{"compound": "Ce2ThBr10", "space_group": "I4/mmm", "method": "r2SCAN+U", "remark": "the magnetic order is undecided", "net moment [μB/atom]": 0.15}
{"compound": "NiV2Br6", "space_group": "#162", "method": "DFT-r2SCAN", "remark": "the magnetic order is undecided", "net moment [μB/atom]": 0.44}
{"compound": "YFeCoH6", "space_group": "#160", "method": "DFT-r2SCAN", "net moment [μB/atom]": 0.00}
{"compound": "PaTc2Sn", "space_group": "#225", "method": "DFT-r2SCAN", "net moment [μB/atom]": 0.00}
{"compound": "MgFeO(AsO4)", "space_group": "#15", "method": "DFT-r2SCAN", "net moment [μB/atom]": 0.00}
{"compound": "Ni5V2O10", "space_group": "#12", "method": "r2SCAN+rVV10", "net moment [μB/atom]": 0.00}
{"compound": "johannsenite (CaMnSi2O6)", "method": "DFT-r2SCAN", "net moment [μB/atom]": 0.00}
{"compound": "K2Au2In", "space_group": "#71", "method": "DFT-r2SCAN", "net moment [μB/atom]": 0.00}
{"compound": "TiTaCrB6", "space_group": "#187", "method": "DFT-r2SCAN", "net moment [μB/atom]": 0.25}
{"compound": "Na2SiAs2", "space_group": "Ibam", "method": "DFT-r2SCAN", "net moment [μB/atom]": 0.00}
{"compound": "NaDyO2", "space_group": "C2/c", "method": "DFT-r2SCAN", "remark": "4f moments left out", "net moment [μB/atom]": 0.00}
{"compound": "ScO(OH)", "space_group": "Pmn21", "method": "PBE0", "net moment [μB/atom]": 0.00}
{"compound": "Ge3As2Te2", "space_group": "#166", "method": "r2SCAN+rVV10", "net moment [μB/atom]": 0.00}
{"compound": "SrMnGa2Ge", "space_group": "#129", "method": "DFT-r2SCAN", "net moment [μB/atom]": 0.00}
{"compound": "LiIrTe2", "space_group": "#164", "method": "r2SCAN+rVV10", "net moment [μB/atom]": 0.00}
{"compound": "NaNiCo2O6", "space_group": "#12", "method": "DFT-r2SCAN", "remark": "the magnetic order is undecided", "net moment [μB/atom]": 0.10}
{"compound": "GdTaO4", "space_group": "#13", "method": "DFT-PBE", "net moment [μB/atom]": 0.00, "expt.": "GdTaO4 (C2/c): saturation moment per atom 1.147 μB (powder, saturating magnetisation at 2 K and 9 T)"}
{"compound": "Ba2HgAs2", "space_group": "#58", "method": "r2SCAN+rVV10", "net moment [μB/atom]": 0.00}
{"compound": "MnNb2O6", "space_group": "#12", "method": "r2SCAN+U", "net moment [μB/atom]": 0.00}
{"compound": "NaHgTlBi", "space_group": "Pmmm", "method": "DFT-r2SCAN", "net moment [μB/atom]": 0.00}
{"compound": "Sc3As2", "space_group": "#127", "method": "DFT-PBE", "net moment [μB/atom]": 0.00}
{"compound": "beta-Li2TiO3", "method": "DFT-HSE06", "net moment [μB/atom]": 0.00}
{"compound": "C-type Tm2Si2O7", "method": "DFT-r2SCAN", "remark": "4f moments left out", "net moment [μB/atom]": 0.00}
{"compound": "LiH6AsO6", "space_group": "#159", "method": "r2SCAN+rVV10", "net moment [μB/atom]": 0.00}